First-principles data

Crystal  Space group  Case  lab value  Functional  Remark  Result
Lu₂W₃O₁₂ (lutetium tungstate)  Pbcn  compare: mixture  -  RPBE  -  GGA-RPBE atomic volume 21.47 Å³/atom; RPBE enthalpy of formation ΔHf at 0 K -2.610 eV/atom
half-Heusler ScAuSn  F-43m  compare: mixture  volume = 22.04 Å³/atom (diffraction)  RPBE  -  GGA-RPBE atomic volume 23.62 Å³/atom; RPBE enthalpy of formation ΔHf at 0 K -0.734 eV/atom
TaFeSi  Pnma  compare: elements  -  RPBE  -  GGA-RPBE atomic volume 13.64 Å³/atom; RPBE enthalpy of formation ΔHf at 0 K -0.576 eV/atom; RPBE max. site moment 0.00 μ_B
CaRh₂O₄  Pnma  compare: elements  volume = 10.48 Å³/atom (diffraction)  RPBE  -  GGA-RPBE atomic volume 11.44 Å³/atom; RPBE enthalpy of formation ΔHf at 0 K -1.229 eV/atom
Zr₄TaAl₃  I4/mcm  compare: elements  -  RPBE  -  GGA-RPBE atomic volume 20.33 Å³/atom; RPBE enthalpy of formation ΔHf at 0 K -0.365 eV/atom; RPBE max. site moment 0.20 μ_B
DyTl  Pm-3m  compare: structure  volume = 26.22 Å³/atom (diffraction)  RPBE  4f levels left out  GGA-RPBE atomic volume 28.43 Å³/atom; RPBE enthalpy of formation ΔHf at 0 K -0.287 eV/atom
CaSc₂O₄ (calcium scandium oxide)  Pnma  compare: mixture  volume = 12.20 Å³/atom (diffraction)  RPBE  -  GGA-RPBE atomic volume 12.36 Å³/atom; RPBE enthalpy of formation ΔHf at 0 K -3.186 eV/atom
ScMnSi₂  Pbam  compare: mixture  -  RPBE  -  GGA-RPBE atomic volume 14.85 Å³/atom; RPBE enthalpy of formation ΔHf at 0 K -0.615 eV/atom; RPBE max. site moment 1.98 μ_B
Zr₆CoGa₂  P6̄2m  compare: mixture  -  RPBE  -  GGA-RPBE atomic volume 20.38 Å³/atom; RPBE enthalpy of formation ΔHf at 0 K -0.399 eV/atom; RPBE max. site moment 0.00 μ_B
L21 ScAu₂In  -  compare: mixture  volume = 18.73 Å³/atom (diffraction)  RPBE  -  GGA-RPBE atomic volume 20.24 Å³/atom; RPBE enthalpy of formation ΔHf at 0 K -0.608 eV/atom
Ca6ZrS8  Fm-3m  compare: mixture  -  RPBE  -  GGA-RPBE atomic volume 25.28 Å³/atom; RPBE enthalpy of formation ΔHf at 0 K -1.977 eV/atom
TiGeSi  Cmcm  compare: mixture  -  RPBE  -  GGA-RPBE atomic volume 15.71 Å³/atom; RPBE enthalpy of formation ΔHf at 0 K -0.444 eV/atom
Pd7InSi2  I4/mmm  compare: mixture  -  RPBE  -  GGA-RPBE atomic volume 16.35 Å³/atom; RPBE enthalpy of formation ΔHf at 0 K -0.593 eV/atom
ScTi₁₅N₈  Imm2  compare: mixture  -  RPBE  -  GGA-RPBE atomic volume 12.84 Å³/atom; RPBE enthalpy of formation ΔHf at 0 K -1.170 eV/atom
In₃₂P₃₁N  P4̄3m  compare: mixture  -  RPBE  -  GGA-RPBE atomic volume 26.83 Å³/atom; RPBE enthalpy of formation ΔHf at 0 K -0.220 eV/atom
Ti₂ZnN  Cmcm  compare: mixture  -  RPBE  -  GGA-RPBE atomic volume 13.13 Å³/atom; RPBE enthalpy of formation ΔHf at 0 K -0.956 eV/atom